Simulation summary

- B3 AlSb, applied [001]–[110] shear of +5.4%: HSEsol calculated smallest direct gap 1.953 eV; vs experimental value: unstrained AlSb (F-43m): smallest direct gap 2.3 eV (300 K)
- yttrium aluminum nitride YAlN2 (P3m1), at p = 3 GPa: HSE06@PBE calculated smallest direct gap 3.729 eV
- indium aluminum arsenide InAl2As3 (P3m1): WC calculated smallest direct gap 0.749 eV
- rutile GeO2 (P42/mnm), +1% biaxial strain in the (001) plane: PBE0 calculated smallest direct gap 4.229 eV; vs experimental value: unstrained GeO2 (rutile, P42/mnm): band gap 4.6 eV (single crystal, spectroscopic ellipsometry)
- Mg3Sb2 (P-3m1), at 2 GPa: DFT-PBEsol (remark: doubtful: the gap is so narrow that the bands may be crossed or inverted) calculated smallest direct gap 1.184 eV
- delafossite CuRhO2: DFT-r2SCAN calculated smallest direct gap 1.436 eV
- indium gallium nitride In2GaN3 (P-3m1): DFT-PBEsol calculated smallest direct gap 0.629 eV
- SnGeSi4 (I-4m2), +4.5% biaxial strain parallel to (001), zero out-of-plane strain: TASK calculated smallest direct gap 0.537 eV